DFT results

When C15 HfZn2 is calculated with PET-OMat-S (machine-learned potential) (remark: without LO-TO splitting), the top zone-centre optical mode is 275 cm⁻¹.

When Mg6VO8 [I4/mmm] is calculated with PBE+U, the cell volume per atom is 10.2 Å3/atom.

When In6PAs4Sb [Pm] ((001) in-plane biaxial strain of +2%) is calculated with DFT (PBE), the E(ε) − E(0) is 7.296 meV/atom and the average in-plane stress (σxx + σyy)/2 (tensile > 0) is 1.879 GPa.

We ran RPBE on SnSi3O8 [P2/m] (remark: doubtful: it includes the strain energy of another functional's geometry) and found that its formation energy from the elements is -1.96 eV atom⁻¹.

When trirutile Cr2WO6 [P42/mnm] is calculated with PBE+U, the a is 4.657 Å and the lattice parameter c is 9.103 Å. As measured, it has a = 4.571, c = 8.853 Å (diffraction).

When TaNbSe5 [I4mm] is calculated with MACE-MPA-0 (machine-learned potential), the cell volume per atom is 40.5 Å3/atom.

When LaTaO4 [P-4m2] is calculated with revPBE, the average electron effective mass is 0.85 m_0.

We ran MACE-MPA-0+D3(BJ) (machine-learned potential) on Rb3Cl2I [P-6m2] and found that its c11 is 16.15 GPa, its c12 is 16.58 GPa, its c13 is 8.60 GPa, its c33 is 35.37 GPa and its c44 is 9.50 GPa.

We ran DFT (PBE) on KCo2Hg9 [P6/mmm] (uniaxial strain ∥ [1-100]: -2%) and found that its cell volume per atom is 25.1 Å3/atom.

We ran DFT (r2SCAN) on GaBN2 [P-62m] and found that its computed Eg (direct) is 2.870 eV.

When La4Se3S [Pm-3m] (at the lattice parameters of Lu4Se3S) is calculated with WC, the density of states N(E) averaged over approximately EF ± 0.2 eV is 0.441 states/eV per atom.

We ran DFT (PBEsol) on Lu4Ag2LiCuS8 [Cm] (-2.25% biaxial strain in the (001) plane, other dimensions held) and found that its computed Eg (direct) is 1.729 eV.

We ran DFT (r2SCAN) on TeSe3 [P4/mmm] (uniaxial strain ∥ [001]: -0.8%) and found that its computed E_gap is 0.00 eV.

When NbMoSe2S2 [P3m1] (uniaxial strain ∥ [1-100]: -1%) is calculated with PBE+D3(BJ), the mean ε_trans is 0.175 %.

When Mg2ZnO3 [Immm] ((010) in-plane biaxial strain of +2%) is calculated with rigid-ion Morse (force field), the cell volume per atom is 9.6 Å3/atom.

When Sn2GeSi [P3m1] (+1.5% biaxial strain in (0001), no Poisson relaxation) is calculated with DFT (PBEsol), the E(ε) − E(0) is 5.237 meV/atom and the average in-plane stress (σxx + σyy)/2 (tensile > 0) is 1.959 GPa.

When TiIrPd2Si4 [Pm] is calculated with DFT (PBEsol), the a is 5.191 Å, the b is 3.873 Å, the lattice parameter c is 6.146 Å, the density ρ is 8.319 g/cm³, the average nearest-neighbor distance is 2.461 Å and the lattice angle β of the conventional cell is 114.0 deg.

When Ta2Nb2C2TeS [Pmm2] (+3% uniaxial strain along [010]) is calculated with RPBE, the cell volume per atom is 15.5 Å3/atom.

We ran DFT (LDA) on CoNi3 [R-3m] ((0001) in-plane biaxial strain of +3%) and found that its cell volume per atom is 10.5 Å3/atom.

When Pb2TiSnO6 [Fm-3m] is calculated with DFT (PBE), the a is 8.090 Å, the density ρ is 8.493 g/cm³, the average nearest-neighbor distance is 2.160 Å, the shortest Sn nearest-neighbour distance is 2.072 Å and the longest center-to-vertex distance in the Sn coordination polyhedron is 2.072 Å.

We ran DFT (PBEsol) on CsCu2Br3 [Cmcm] (uniaxial strain ∥ [010]: -0.5%) and found that its average electron effective mass is 0.31 m_0.

We ran DFT (PBEsol) on CdZnGeO4 [Imma] and found that its a is 5.983 Å, its b is 6.080 Å, its lattice parameter c is 8.899 Å, its density ρ is 6.451 g/cm³, its average nearest-neighbor distance is 1.966 Å and its shortest O nearest-neighbour distance is 1.879 Å.

When PtSi [P63/mmc] is calculated with DFT (PBEsol), the density of states N(E) averaged over approximately EF ± 0.2 eV is 0.348 states/eV per atom and the mean Fermi speed is 8.884 10⁵ m/s.

We ran DFT (r2SCAN) on MgZnSc4O8 [F-43m] (-1.2% uniaxial strain along [001]) and found that its cell volume per atom is 11.9 Å3/atom.

We ran DFT (PBEsol) on Ir2Pt2GeSi3 [Pm] (+2% uniaxial strain along [100]) and found that its cell volume per atom is 14.9 Å3/atom.

When InAlSe3 [R32] is calculated with DFT (PBE), the cell volume per atom is 23.8 Å3/atom.

When HfTaTi2Si4 [Pmmm] is calculated with PET-MAD-S 1.6 (machine-learned potential) (remark: without LO-TO splitting), the top zone-centre optical mode is 382 cm⁻¹.

We ran PET-OMat-S (machine-learned potential) on AuSb2GaTe5 [P-3m1] (P-3m1-type order, 0% pairs of dissimilar atoms) (remark: doubtful: it includes the strain energy of another functional's geometry) and found that its formation energy from the elements is -0.11 eV atom⁻¹.

We ran WC on CuNi [P4/mmm] and found that its cell volume per atom is 10.8 Å3/atom.

We ran DFT (LDA) on Zr2CO [P4/mmm] and found that its cell volume per atom is 11.9 Å3/atom.

We ran PBE+D3(BJ)-ATM on AlN and found that its cell volume per atom is 10.4 Å3/atom. Experiment gives it a volume of 10.43 Å³/atom (diffraction).

We ran HSE06@PBE on CdAs [Pbca] ((001) in-plane biaxial strain of +1.6%) (remark: doubtful: the step to a band edge, which was taken from another method's bands, may not hold here) and found that its computed E_gap is 0.52 eV.